DFT results

Task: estimate the DFT (PBEsol) result for Sc27WIn6Al20 (Pm-3m).
Answer: V/N 19 A^3/atom

Q: What does r²SCAN+rVV10 give for Ag4WTe4 (P-1)?
A: The V/N is 24 A^3/atom.

Task: estimate the hybrid DFT (HSE06) result for LiBe4In4Al5Si6N20 (Pc).
Answer: V/N 10 A^3/atom

Q: What does r²SCAN+rVV10 give for Nb2MoTe4 (P21/m)?
A: The V/N is 26 A^3/atom.

Experimentally, Cu2CdSnSe4 (I-42m) has a volume of 24.26 Å³/atom (diffraction).
Q: What does DFT (r2SCAN) give for stannite copper cadmium tin selenide?
A: The V/N is 25 A^3/atom.

Task: estimate the DFT (r2SCAN) result for V2GaC MAX phase.
Answer: V/N 12 A^3/atom

Task: estimate the DFT (r2SCAN) result for Y2WMoN6 (Fm-3m).
Answer: V/N 12 A^3/atom

Q: What does r²SCAN+rVV10 give for TiRu2O7 (P21/c)?
A: The V/N is 11 A^3/atom.

Task: estimate the r²SCAN+rVV10 result for PdZrF8 (Cm).
Answer: V/N 12 A^3/atom

Task: estimate the DFT (r2SCAN) result for SrZnO (C2/m).
Answer: V/N 16 A^3/atom

Task: estimate the DFT (r2SCAN) result for MoCoPt2 (P63/mmc).
Answer: V/N 15 A^3/atom

Q: What does DFT (r2SCAN) give for Ba2SrAl2N4 (Pnna)?
A: The V/N is 17 A^3/atom.

Q: What does r²SCAN+rVV10 give for GaCrMoTe4 (P-1)?
A: The V/N is 28 A^3/atom.

Task: estimate the r²SCAN+rVV10 result for CrP2N5 (P1).
Answer: V/N 13 A^3/atom

Q: What does r²SCAN+rVV10 give for Zn2AlO2(AsO4) (Cmcm)?
A: The V/N is 10 A^3/atom.

Q: What does r²SCAN+rVV10 give for Nb2VS4 (P-31m)?
A: The V/N is 17 A^3/atom.